DFT results

Experiment gives LuOBr (P4/nmm) a volume of 19.73 Å³/atom (293 K, diffraction). rev-vdW-DF2 predicts that LuOBr (lutetium oxybromide) (space group Pmmn) has a volume per atom of 22.8 Å3/atom.